Calculated properties

PBE+D3(BJ) run on S4 Se1 Sn4 Te3 (space group No. 6) finished: calculated bandgap = 0.00 eV
rev-vdW-DF2 run on W4SeTe7 (space group P3m1) finished: calculated bandgap = 0.60 eV
HSE06@PBE run on Al1 In1 P2 (space group No. 115), biaxial ε∥ = +1%, (001) plane finished: calculated bandgap = 2.15 eV [experiment: Al0.5In0.5P (alloy, F-43m): smallest direct gap 2.69 eV (film, 5 K)]
HSE06 hybrid DFT run on ferroelectric CsH2PO4, biaxial ε∥ = -1.6%, (001) plane finished: calculated bandgap = 7.25 eV
DFT (PBE) run on Sc1 Y1 (space group No. 166), with the lattice vectors of CeY finished: calculated bandgap = 0.00 eV
DFT (PBEsol) run on Al2 In1 N4 Sc1 (space group No. 82), biaxial ε∥ = -3%, (001) plane finished: calculated bandgap = 2.52 eV
HSE06@PBE run on Cl12 Cs4 Li1 Na1 Sb2 (space group No. 139), -2% [001] uniaxial strain finished: calculated bandgap = 1.75 eV
HSE03 run on In1 N2 Sc1 (space group No. 59) finished: calculated bandgap = 2.50 eV
DFT (PBEsol) run on Hg2 Na1 (space group No. 227), with the lattice vectors of NaAg2 finished: calculated bandgap = 0.00 eV [experiment: unstrained Hg2 Na1 (hexagonal, P6/mmm): band gap 0 eV (a metal, no gap)]
RPBE run on Al2 La1 O6 Y1 (space group No. 155) finished: calculated bandgap = 4.59 eV
PBEsol0 run on Ca2HfPbO6 (space group P4/mmm) finished: calculated bandgap = 2.83 eV
r2SCAN meta-GGA run on Au1 O6 Sb1 Zn3 (space group No. 167) finished: calculated bandgap = 0.37 eV